Formula; Symmetry; experiment; Theory; Result
wurtzite cadmium telluride; P6₃mc; CdTe (P63mc): band gap 1.47 eV (film, UV-Vis absorption); GW (G0W0 from r²SCAN); theoretical band gap 1.86 eV
cobalt manganese oxide CoMnO₃; C2/m; -; r²SCAN+U shifted to the HSE06 gap; "theoretical onset above band gap 0.18 eV; onset of direct absorption at 10 per μm 2.50 eV; direct absorption at 589 nm 1.9 per μm; efficiency of an ideal solar cell 0.5 μm thick by direct absorption 18.9 %"
Sc2AuSi2; P4/mbm; -; r2SCAN; "mean Bader charge (Sc) 1.52 e; mean Bader charge (Au) -1.39 e; mean Bader charge (Si) -0.83 e"
Ba₃Bi₂Te₂S₄; R3̄m; -; r²SCAN shifted to the HSE06 gap+SOC; "refractive index at 589 nm (across c) 3.57; refractive index at 589 nm (along c) 3.56"
gadolinium nickel phosphide GdNi₂P₂; I4/mmm; -; r2SCAN; "reflectance (450 nm) 43 %; reflectance (550 nm) 47 %; reflectance (633 nm) 48 %; reflectance (650 nm) 48 %"
Ca2Pt2Ag; C2/c; -; r2SCAN; formation energy -0.79 eV per atom
C₈H₇O₉Tb; P1̄; -; r²SCAN+rVV10; mean electron effective mass 3.80 electron masses
BiAuOTe; P4/nmm; -; r2SCAN; "elastic constant (C11) 139 GPa; elastic constant (C12) 62.8 GPa; elastic constant (C13) 52.8 GPa; elastic constant (C33) 103 GPa; elastic constant (C44) 27.7 GPa; elastic constant (C66) 43.4 GPa"
Zr₂CuAl intermetallic; Amm2; -; r2SCAN; formation energy -0.29 eV per atom
LaWN3; Pmc21; -; r²SCAN shifted to the HSE06 gap; "theoretical onset above band gap 0.84 eV; onset of direct absorption at 10 per μm 2.61 eV; direct absorption at 589 nm 1.6 per μm; efficiency of an ideal solar cell 0.5 μm thick by direct absorption 10.5 %"
Rb6SnBr8; R-3; -; r²SCAN+rVV10; "mean Bader charge (Rb) 0.84 e; mean Bader charge (Sn) 1.17 e; mean Bader charge (Br) -0.78 e"
barium samarium nickel oxide BaSm₂NiO₅; Immm; -; r²SCAN+U; "electron density of states mass 0.87 m_e; effective density of conduction states at 300 K 2e+19 per cm³; distance to the next conduction band of its spin 0.87 eV; hole mass 1.8 m_e; hole density of states mass 4.0 m_e; effective density of valence states at 300 K 2e+20 per cm³"
MoCr₇ intermetallic; R3̄m; -; r2SCAN; net magnetic moment 0.00 μB per atom
europium bismuth vanadium oxide EuBiV₂O₈; I4̄m2; -; r2SCAN; electron mass (along c) 16 m_e
AgNb2F12; P-1; -; r²SCAN+rVV10 shifted to the HSE06 gap; "refractive index at 589 nm (at 37° from c) 1.58; refractive index at 589 nm (at 12° from b) 1.67; refractive index at 589 nm (at 47° from a) 1.68"
LaSc2Ga3; P4/mmm; -; r2SCAN; "shear modulus 38.3 GPa; Young's modulus 97.8 GPa; Poisson ratio 0.28; density 5.74 g/cm³; hydrostatic bulk modulus 73.0 GPa; universal anisotropy index 2.2"
calcium thallium hydride CaTlH; P4/nmm; -; r2SCAN; volume 20.4 Å³ per atom
calcium tin antimonide CaSnSb₂; I4/mcm; -; r²SCAN+rVV10; "mean Bader basin volume (Ca) 15.5 Å³; mean Bader basin volume (Sn) 25.2 Å³; mean Bader basin volume (Sb) 37.4 Å³"
potassium terephthalate (C₈H₄K₂O₄); P2₁/c; -; r²SCAN+rVV10; "mean Bader charge (K) 0.88 e; mean Bader charge (H) 0.06 e; mean Bader charge (C) 0.41 e; mean Bader charge (O) -1.31 e"
Na2HgNiF6; P21/c; -; r²SCAN+U; "nearest neighbours (Ni–F) 1.99 Å; nearest neighbours (Hg–F) 2.24 Å; nearest neighbours (Na–F) 2.26 Å"
CaY₃Ir₈ intermetallic; R3m; -; r2SCAN; "electrons per atom (filled shells, Y 4d) 2.1; band centre from the Fermi level (filled shells, Y 4d) -2.94 eV; electrons per atom (filled shells, Ir 5d) 8.0; band centre from the Fermi level (filled shells, Ir 5d) -2.95 eV"
Pd₈Au intermetallic; I4/mmm; -; r2SCAN; "permittivity at 633 nm (ε1) -15; permittivity at 633 nm (ε2) 19"
strontium nickel palladium arsenide Sr₂NiPd₄As₃; P4̄m2; -; r2SCAN; resistivity times mean free path along worst axis 33.4 ×10⁻¹⁶ Ω m²
Zr₃N₂S; P6₃/mmc; -; r2SCAN; "elastic constant (C11) 353 GPa; elastic constant (C12) 128 GPa; elastic constant (C13) 144 GPa; elastic constant (C33) 363 GPa; elastic constant (C44) 166 GPa"